Calculated properties

[AFQMC on the volume (with the RPA's size correction)] BaMgSbF (P4/nmm, no. 129): bulk modulus by AFQMC = 41.7 GPa, volume by AFQMC = 25.68 Å³ per atom, correction by AFQMC to the volume = -1.6 %
[AFQMC on the volume (with the RPA's size correction)] LiHgPS4 (I-4): bulk modulus by AFQMC = 31.1 GPa, volume by AFQMC = 22.84 Å³ per atom, correction by AFQMC to the volume = -3.4 %
[AFQMC on the volume (with the RPA's size correction)] calcite-type indium borate (R-3c, no. 167): bulk modulus by AFQMC = 176 GPa, volume by AFQMC = 10.41 Å³ per atom, correction by AFQMC to the volume = -0.8 %; vs experimental value: bulk modulus 158 GPa (synchrotron powder XRD in a diamond anvil cell at room temperature), volume 10.36 Å³/atom (296 K, diffraction)
[AFQMC on the volume (with the RPA's size correction)] AgAlGeTe4 (I-4, no. 82): bulk modulus by AFQMC = 34 GPa, volume by AFQMC = 31.03 Å³ per atom, correction by AFQMC to the volume = -2.3 %